Simulation summary

[revTPSS] Hf3Os2AuIn (Cmmm): crystal density = 16.01 g/cm3, total DOS at the Fermi energy = 0.42 per eV per atom
[HSE06 with spin-orbit coupling] GaB3As4 (I-42m): theoretical band gap E_g = 1.37 eV
[r²SCAN] tetragonal strontium magnesium tungstate, (101) slab: surface formation energy = 1.37 J/m2
[r²SCAN] CaTe2O5 (Pbcn), (111) surface: surface formation energy = 0.39 J/m2
[PBEsol] Ti9Hg2C6F4 (P-31m): formation enthalpy = -1.42 eV atom⁻¹
[r²SCAN] magnesium germanium phosphide (MgGeP2) (I-42d): formation enthalpy = -0.40 eV atom⁻¹
[r²SCAN] ordered InAs0.6P0.4 (Cmc21): theoretical band gap E_g = 0.51 eV; vs experiment: InAs0.6P0.4 (alloy, F-43m): band gap = 0.79 eV (film, 77 K, photoluminescence)
[HSE06] ordered Ge0.1Si0.9 (P-4): theoretical direct gap E_g^dir = 1.22 eV, theoretical band-gap energy (incl. SOC) = 1.08 eV
[r²SCAN] Li4CoFe3O8 (Pmma): atomic volume = 8.8 Å^3/atom
[r²SCAN] Mn3O3(AsO4) (Cm): magnetization M = 1.09 Bohr magnetons per atom
[r²SCAN] Cs3Sc2H9 (R-3c): formation enthalpy = -0.39 eV atom⁻¹
[G0W0@r2SCAN] UV2O7(SeO3) (P-1): theoretical E_g (G0W0) = 3.76 eV
[r2SCAN+rVV10] zirconium silicon selenide (ZrSiSe) (I4/mmm): formation enthalpy = -1.19 eV atom⁻¹
[r²SCAN] CuTi8N4S8 (R-3m): magnetization M = 0.00 Bohr magnetons per atom
[r²SCAN] LiZr2O3 (P63/mcm), (10-10) surface: surface formation energy = 1.80 J/m2
[r²SCAN] Ba2PtAu2 (C2/m): atomic volume = 28.6 Å^3/atom
[r2SCAN+rVV10] GaAlAs2 (P41212): magnetization M = 0.00 Bohr magnetons per atom
[r²SCAN] NaLi2In3Rh4F24 (R-3): largest {hkl} Wulff area fraction = 47 %, degree of flatness of the equilibrium particle shape = 2.13, elongation of the Wulff shape = 1, Wulff shape sphericity Ψ = 0.82, E_f of a 5 nm nanoparticle = -2.297 eV atom⁻¹
[PBEsol] Hf2In4Sn (P4/mbm), (100) slab: work function Φ = 4.19 eV
[RPBE] CrTc9As19Te (Pm), (101) surface: E_ads(H) from RPBE = 0.06 eV, OH adsorption energy using the revised PBE functional of Hammer, Hansen and Nørskov = -0.28 eV, E_ads(H) − E_ads(OH) (RPBE) = 0.34 eV
[r²SCAN] CoTe3 (P21/c): formation enthalpy = -0.07 eV atom⁻¹
[NEVPT2] CuHgSi3P5 (C2): Co²⁺ ⁴A_2 → ⁴T_1(F) transition energy = 1.04 eV, Co²⁺ ⁴T_1(P) band position = 2.46 eV
[r²SCAN] BaIr2O6 (R3): maximum local magnetic moment = 0.47 μ_B, magnetization = 0.00 T, unsigned degree of spin polarisation at E_F = 0.00 %, energy advantage of parallel spin alignment over the best alternative arrangement = -19 meV per magnetic atom
[r²SCAN] MgZrSb (P4/nmm): bulk elastic modulus = 75 GPa